First-principles data

FeB-type HfSi (-1% biaxial strain in the (001) plane) was studied in DFT-PBE, where its average volume per atom equals 16.9 Å³ per atom. When unstrained HfSi (Pnma) is measured, the volume is 16.97 Å³/atom (diffraction).

Within DFT-HSE06, α-quartz SiO2 is found to have a calculated band gap of 7.67 eV. In the lab, it shows a band gap of 9.0 eV (quartz, approximate).

Within DFT-PBE, MoSi2-type OsAl2 (+1.6% biaxial strain in the (001) plane, other dimensions held) is found to have an average nearest-neighbour interatomic distance of 2.657 Å, a shortest center-to-vertex distance in the Os coordination polyhedron of 2.657 Å and a longest center-to-vertex distance in the Os coordination polyhedron of 3.235 Å.

cubic AuZnAl (F-43m, #216) was studied in DFT-PBE (remark: without LO-TO splitting), where its top zone-centre optical mode equals 217 cm^-1.